* Mg2AsN3 (Cmc21): DFT-LDA bulk modulus 145 GPa
* Rh3Ag2Sb (P-3m1): HSE06 hybrid DFT bulk modulus 177 GPa
* La2Co4Si3Ge (Amm2, #38): DFT (PBEsol) (remark: doubtful: it relaxed to a cell whose proportions differ from the given one's by over 8%) bulk modulus 129 GPa
* Ga5AlP2As4 (R3): DFT (PBEsol) bulk modulus 75 GPa
* Ba2TiFeO6 (Fm-3m, #225): PET-OMat-S (machine-learned potential) bulk modulus 132 GPa
* TaWZr2C4 (Pmm2): PET-OMat-S (machine-learned potential) bulk modulus 233 GPa
* AlLaNi2As2 (P-3m1, #164): SevenNet-0 (machine-learned potential) (remark: doubtful: the cell is unstable against strain in DFT) bulk modulus 99 GPa
* BaMgS2 (Pmmn, #59): DFT (PBEsol) bulk modulus 53 GPa
* Zr6AlO (R-3): DFT (PBEsol) bulk modulus 116 GPa
* Ca2ZnGa3Al4 (P-4m2): DFT (PBEsol) bulk modulus 63 GPa
* La6Tl4AlGa (C2/m): DFT (PBEsol) (remark: doubtful: it relaxed to a cell whose proportions differ from the given one's by over 8%) bulk modulus 55 GPa
* Y4Ir3Pd (P4/mmm, #123): HSE06 hybrid DFT bulk modulus 128 GPa
* CsScTe2 (P63/mmc, #194): HSEsol bulk modulus 34 GPa
* Sc6InGa2S3 (C2/m, #12): DFT (PBEsol) bulk modulus 87 GPa
* Li5Pt (P4/mmm, #123): DFT (PBEsol) bulk modulus 24 GPa
* Ti3NbZn2 (P4/mmm): PET-OMat-S (machine-learned potential) bulk modulus 112 GPa
* ScRhNiLi (F-43m, #216): DFT (PBEsol) bulk modulus 115 GPa
* TiSnSe4 (C2/m): rVV10 bulk modulus 37 GPa
* Ta4RhAu3 (I4/mmm, #139): DFT (PBEsol) bulk modulus 230 GPa
* Hf2TiVN2 (Pm, #6): SevenNet-l3i5 (machine-learned potential) bulk modulus 202 GPa
* MgCd4Te3S2 (Cm, #8): PET-OMat-S (machine-learned potential) bulk modulus 40 GPa
* Ti4CuAl3 (P3m1, #156): SevenNet-l3i5 (machine-learned potential) bulk modulus 101 GPa
* NbNiSi2 (P4/nmm, #129): PET-OMat-S (machine-learned potential) bulk modulus 168 GPa
* Co2PdPt5 (I4/mmm, #139): PET-OMat-S (machine-learned potential) bulk modulus 209 GPa
* Cd6Te5Se (P31m): PET-MAD-S 1.6 (machine-learned potential) bulk modulus 39 GPa
* scheelite-type LuVO4 (I41/a, #88): PET-OMAD-S (machine-learned potential) bulk modulus 112 GPa; vs experimental value: LuVO4 (I41/amd): bulk modulus = 147 GPa (powder, high-pressure X-ray diffraction in methanol-ethanol)
* Ti4ZnInN2 (P-6m2): SevenNet-0 (machine-learned potential) bulk modulus 129 GPa
* YSc2N (R-3m, #166): DFT (PBEsol) bulk modulus 75 GPa
* Ba4Tl3InP4 (Cm): DFT (PBEsol) bulk modulus 39 GPa
* Ca2RhSi (Amm2, #38): DFT (PBEsol) bulk modulus 50 GPa
* NbVB2 (Pmc21, #26): PET-OMat-S (machine-learned potential) bulk modulus 260 GPa
* CsLuSSe (R3m): DFT (PBEsol) bulk modulus 43 GPa